Calculated properties

At the PBEsol level, Al₆CoCu₄Ni (P2/m, #10) shows a mean atomic volume of 13.0 Å^3/atom.

At the PET-OMat-S (machine-learned potential) level, NaAgAl2S4 (C2/m) (at 1 GPa) shows a mean atomic volume of 17.8 Å^3/atom.

According to r2SCAN, MoN₂W (Pmm2, #25) (+1% [100] uniaxial strain) has a mean atomic volume of 10.3 Å^3/atom.

According to rigid-ion Morse (force field), GeO₈Si₂Sn (P3m1, #156) has a mean atomic volume of 20.6 Å^3/atom.

According to PET-MAD-S 1.6 (machine-learned potential), Cd₂SeTe (P4̄m2, #115) has a mean atomic volume of 32.0 Å^3/atom.

In the lab, ZnO (P63mc) shows a volume of 11.90 Å³/atom (293 K, diffraction). According to rigid-ion Morse (force field), zinc(II) oxide (ZnO) has a mean atomic volume of 11.6 Å^3/atom.

According to RPBE, HfMoN₃Ti (P3m1, #156) has a mean atomic volume of 10.7 Å^3/atom.

At the PBE+D3 level, rock-salt barium monoxide (Fm3̄m, #225) shows a mean atomic volume of 21.5 Å^3/atom.

According to r2SCAN, CaO₂Zn (R3̄m, #166) (R3m atomic arrangement with 50% mixed pairs) has a mean atomic volume of 11.5 Å^3/atom.

According to SevenNet-0+D3(BJ) (machine-learned potential), KLaO₆Ti₂ (P4/mmm, #123) has a mean atomic volume of 12.0 Å^3/atom.

At the PBEsol level, K₂NbO₆Ta (Pm, #6) shows a mean atomic volume of 12.7 Å^3/atom.

According to PBE+U, Hf₂O₆PbSr (Pmm2, #25) has a mean atomic volume of 14.4 Å^3/atom.

At the SevenNet-l3i5 (machine-learned potential) level, CuPt-ordered AsIn₂P shows a mean atomic volume of 28.0 Å^3/atom.

According to rev-vdW-DF2, CHfNZr (P2/m, #10) (-0.5% [001] uniaxial strain) has a mean atomic volume of 12.2 Å^3/atom.

At the EAM (force field) level, Al₂Ni₉Pd (P4/mmm, #123) (under biaxial strain of -1% in the (001) plane) shows a mean atomic volume of 12.0 Å^3/atom.

In experiments on CaMoO6Sr2 (P21/c), the volume is 13.79 Å³/atom (diffraction). According to SevenNet-0 (machine-learned potential), CaMoO₆Sr₂ (Fm3̄m, #225) has a mean atomic volume of 14.6 Å^3/atom.

According to PBE+D3(BJ), Cl₂Cu₂P₂Sn (Fmm2, #42) has a mean atomic volume of 20.6 Å^3/atom.

At the LDA level, GeSn₅ (I4̄m2, #119) (under an applied pressure of 1 GPa) shows a mean atomic volume of 30.4 Å^3/atom.

As measured, SnO2 (P42/mnm) has a volume of 11.92 Å³/atom (diffraction). At the r2SCAN+rVV10 level, fluorite-type SnO2 (Fm-3m) shows a mean atomic volume of 10.7 Å^3/atom.

When YSb (Fm-3m) is measured, the volume is 29.28 Å³/atom (diffraction). According to PET-OMat-S (machine-learned potential), yttrium antimonide (YSb) (P6₃/mmc, #194) has a mean atomic volume of 30.9 Å^3/atom.

At the PBEsol level, Cl₅Tl₃Zn (I4/mcm, #140) shows a mean atomic volume of 26.9 Å^3/atom.

Measurements on Cu3Sn (Pmmn) at ambient pressure find a volume of 14.05 Å³/atom (diffraction). At the LDA level, Cu₃Sn (Pmmn, #59) (under an applied pressure of 3 GPa) shows a mean atomic volume of 13.2 Å^3/atom.

At the PBEsol level, HfO₈Sn₃ (Pmmm, #47) shows a mean atomic volume of 10.9 Å^3/atom.

According to PET-OMat-S (machine-learned potential), AuCl₆Cs₂In (Pmn2₁, #31) (under an applied pressure of 8 GPa) has a mean atomic volume of 24.6 Å^3/atom.